Calculated properties

We ran HSEsol on SrGa2O4 (P21/c) and found that its volume is 14.0 Å^3/atom. When SrGa2O4 (P21/c) is measured, the volume is 14.42 Å³/atom (diffraction).
We ran PBE0, Reuss's bound, as under hydrostatic pressure on monoclinic CuMnO2 and found that its bulk modulus K is 103 GPa. Measurements on it find a bulk modulus of 116 GPa (monoclinic distorted delafossite, powder, synchrotron XRD in diamond anvil cell).